Simulation summary

intermetallic Lu2Pd4ZnSn [I41/amd] was studied in DFT-PBE, where its bulk modulus equals 112 GPa. Within r²SCAN+U, nickel manganese oxide (Ni4MnO8) [P1] is found to have a net magnetic moment of 0.23 μB/atom. Within PET-OMAD corrected by PBEsol, beryllium vanadium oxide (BeV2O6) [I4/mmm] (temperature: 800) is found to have a difference between the largest and the smallest expansion along the cell's axes, from 300 K to 800 K, in dynamics under a potential corrected by DFT of 2.1 10⁻⁶/K. Within r²SCAN+rVV10, VMoO4F3 [Cmc21] is found to have a density of 3.87 g/cm³, an energy above competing phases of 37 meV/atom and a cohesive energy of 5.29 eV/atom. barium gold arsenide (BaAu2As4) [Fddd] was studied in DFT-r2SCAN, where its volume equals 26.6 Å³/atom. manganese tungsten oxide (MnW2O6) [P42/mnm] was studied in r²SCAN+U, where its calculated least direct gap equals 0.80 eV. Within DFT-HSE06, copper cadmium aluminum telluride (CuCd2AlTe4) [I-4] is found to have a calculated least direct gap of 1.72 eV. cerium uranium oxide (Ce4U3O12) [P-3m1] was studied in r²SCAN+U, where its volume equals 14.8 Å³/atom. rocksalt neodymium monoantimonide was studied in DFT-r2SCAN, where its shear modulus equals 36.7 GPa and its Young's modulus equals 91 GPa. Within DFT-r2SCAN, lanthanum palladium oxide (LaPd3O) [P4/nmm] (remark: the magnetic order is undecided) is found to have a net magnetic moment of 0.07 μB/atom. Li3FeIn2O6 [C2/m] was studied in r²SCAN+U, where its largest atomic moment equals 4.03 μB, its magnetisation equals 0.00 T and its lead of parallel spins over the best other order equals -3 meV per magnetic atom. As2 Ni1 O6 [P-31m] was studied in DFT-PBE, where its largest atomic moment equals 1.60 μB, its magnetisation equals 0.00 T and its lead of parallel spins over the best other order equals -20 meV per magnetic atom. As measured, it has an ordered moment of 2.11 μB (for Ni, neutron powder diffraction). Fe1 Na1 O5 P1 [P1] was studied in DFT-HSE06, where its volume equals 12.6 Å³/atom. lithium copper chloride (Li3CuCl4) [P-43m] was studied in DFT-r2SCAN, where its volume equals 20.0 Å³/atom. Within DFT-r2SCAN, TlCu4Se3 [P4/mmm] is found to have a formation energy of -0.24 eV/atom. manganese chromium chloride (Mn2CrCl6) [Pnnm] was studied in r²SCAN+U+rVV10, where its largest altermagnetic splitting equals 0.28 eV, its mean altermagnetic splitting equals 0.107 eV and its lead of the best altermagnetic order over the best other equals 8.1 meV per magnetic atom. intermetallic LuUAl4 [F-43m] was studied in DFT-PBE, where its volume equals 19.7 Å³/atom. Within r²SCAN+rVV10, cesium platinum antimonide (CsPt4Sb2) [Cmmm] is found to have a formation energy of -0.38 eV/atom. Within DFT-r2SCAN, SrCo2ThO6 [P1] is found to have a largest atomic moment of 2.77 μB, a magnetisation of 0.41 T and a lead of parallel spins over the best other order of 4 meV per magnetic atom. niobium hemicarbide [P-3m1] was studied in r²SCAN+rVV10, where its volume equals 14.0 Å³/atom. Li2ZnCl4 [I-42m] was studied in r²SCAN+rVV10, where its formation energy equals -1.81 eV/atom. tetragonal scheelite bismuth vanadium tetraoxide [I41/a] was studied in r²SCAN+U+rVV10, where its density equals 7.13 g/cm³ and its energy above competing phases equals -67 meV/atom. In experiments on BiVO4 (pucherite, Pbcn), the density is 6.57 g/cm³. lithium neodymium sulfide (LiNdS2) [Pmma] was studied in DFT-r2SCAN (remark: 4f moments left out), where its net magnetic moment equals 0.00 μB/atom. Within r²SCAN+rVV10, AcCrHO2 [P42/mnm] is found to have a volume of 12.3 Å³/atom. Within DFT-r2SCAN, Mn3CrO6 [Ia-3] is found to have a formation energy of -2.19 eV/atom. Si3(PO4)N3 [R3m] was studied in DFT-r2SCAN, where its bulk modulus equals 238 GPa. strontium manganese copper arsenide (SrMnCu2As2) [P4/nmm] was studied in DFT-r2SCAN, where its calculated band gap equals 0.00 eV. zinc dihydroxide [Aea2] was studied in r²SCAN+rVV10, where its volume equals 9.0 Å³/atom. Measurements on Zn(OH)2 (P212121) find a volume of 10.65 Å³/atom (50 K, diffraction). Within r²SCAN+rVV10, thorium zirconium chloride (ThZrCl8) [I-4] is found to have a density of 4.14 g/cm³, an energy above competing phases of 47 meV/atom and a cohesive energy of 4.61 eV/atom. Within DFT-r2SCAN, CrSi2 [I4/mmm] is found to have a shear modulus of 191.3 GPa and a Young's modulus of 442 GPa. Measurements on CrSi2 (P6222) find a shear modulus of 153.3 GPa (single crystal) and a Young's modulus of 347 GPa. Within r²SCAN+rVV10, potassium molybdenum chloride (K2MoCl4) [I4/mmm] is found to have a largest atomic moment of 0.73 μB, a magnetisation of 0.00 T and a lead of parallel spins over the best other order of -120 meV per magnetic atom. Within r²SCAN+U, strontium manganese oxide (Sr5Mn2O9) [Cm] is found to have a formation energy of -2.68 eV/atom.